Calculated properties

monoclinic Cs₃Au₃Bi₂ [P2₁/m, monoclinic] by r2SCAN => average volume per atom 41.7 Å³/atom
orthorhombic InSn₂Sb [Pmmn, orthorhombic] by r²SCAN+rVV10 => average volume per atom 35.0 Å³/atom
tetragonal TiMo₂In [I4/mmm, tetragonal] by r2SCAN => average volume per atom 18.1 Å³/atom
triclinic BeGeW₂Te₆ [P1̄, triclinic] by r²SCAN+rVV10 => average volume per atom 27.1 Å³/atom
6H-SrMnO₃ by r²SCAN+U => average volume per atom 11.4 Å³/atom
triclinic Ag₂Zn₃SiAs₄ [P1̄, triclinic] by r²SCAN+rVV10 => average volume per atom 20.5 Å³/atom
rhombohedral Ti₈Ta₆N₁₁ [R3̄m, rhombohedral] by r2SCAN => average volume per atom 10.9 Å³/atom
Pa2GaAs [Cmcm] by r2SCAN => average volume per atom 23.7 Å³/atom
tetragonal Zn₂SiTe₄ [I4̄, tetragonal] by r²SCAN+rVV10 => average volume per atom 29.1 Å³/atom
trigonal AgRuS₃ [P3m1, trigonal] by r²SCAN+rVV10 => average volume per atom 17.6 Å³/atom
IrO3F [P21/c] by r²SCAN+rVV10 => average volume per atom 12.2 Å³/atom
monoclinic NdFeTe₃ [C2/m, monoclinic] by r²SCAN+rVV10 => average volume per atom 28.7 Å³/atom
Mn2Au3Si [P21/m] by r2SCAN => average volume per atom 17.2 Å³/atom
orthorhombic LiMnSi₂B₁₂ [Pnma, orthorhombic] by r2SCAN => average volume per atom 8.8 Å³/atom
triclinic Bi₅Fe₃O₁₂ [P1, triclinic] by r²SCAN+rVV10 => average volume per atom 15.0 Å³/atom
monoclinic Ba₃ScInN₄ [C2/c, monoclinic] by r2SCAN => average volume per atom 24.3 Å³/atom
monoclinic Bi₂CrS₄ [Pm, monoclinic] by r²SCAN+rVV10 => average volume per atom 22.1 Å³/atom
rhombohedral Ca₃Ru [R3̄m, rhombohedral] by r2SCAN => average volume per atom 35.8 Å³/atom
monoclinic ZnAl₂B₂ON₄ [P2₁, monoclinic] by r2SCAN => average volume per atom 10.8 Å³/atom
rhombohedral LiMg₂BiTe [R3m, rhombohedral] by r²SCAN+rVV10 => average volume per atom 28.9 Å³/atom
monoclinic Al₂Se₃ [C2/m, monoclinic], NSP calculation by r²SCAN+rVV10 => average volume per atom 25.8 Å³/atom [measured: Al2Se3 (Cc): volume = 24.63 Å³/atom (diffraction)]
monoclinic Mg₂MnWN₄ [P2₁, monoclinic] by r2SCAN => average volume per atom 12.9 Å³/atom
monoclinic Y₂MoN₃ [C2/c, monoclinic] by r2SCAN => average volume per atom 13.9 Å³/atom
ZrMnAu2 [F-43m] by r2SCAN => average volume per atom 17.6 Å³/atom
monoclinic MnAlZrO₅ [P2₁/c, monoclinic] by r²SCAN+U => average volume per atom 10.3 Å³/atom
monoclinic CoPd₇Ga₄ [P2₁/m, monoclinic] by r2SCAN => average volume per atom 14.4 Å³/atom
triclinic OsSe₆ [P1, triclinic] by r²SCAN+rVV10 => average volume per atom 22.9 Å³/atom
trigonal Ta₂PtSn₃ [P3̄m1, trigonal] by r2SCAN => average volume per atom 24.2 Å³/atom
monoclinic Mg₂MnVO₄ [P2/m, monoclinic] by r2SCAN => average volume per atom 9.8 Å³/atom
TaCO4 [P21/c] by r²SCAN+rVV10 => average volume per atom 12.8 Å³/atom
Cu4O [Cmme] by r2SCAN => average volume per atom 12.2 Å³/atom
triclinic BaRuI₆ [P1̄, triclinic] by r2SCAN => average volume per atom 38.5 Å³/atom